Computed values

ordered GeS<sub>0.25</sub>Se<sub>0.5</sub>Te<sub>0.25</sub> (space group #6); rev-vdW-DF2; volume 24.1 Å³/atom
Al<sub>5</sub>Co<sub>2</sub> (space group #194), +1.5% isotropic strain within the (0001) plane; EAM (force field); volume 13.7 Å³/atom [experimental value: unstrained Al5Co2 (P63/mmc): volume 13.67 Å³/atom (diffraction)]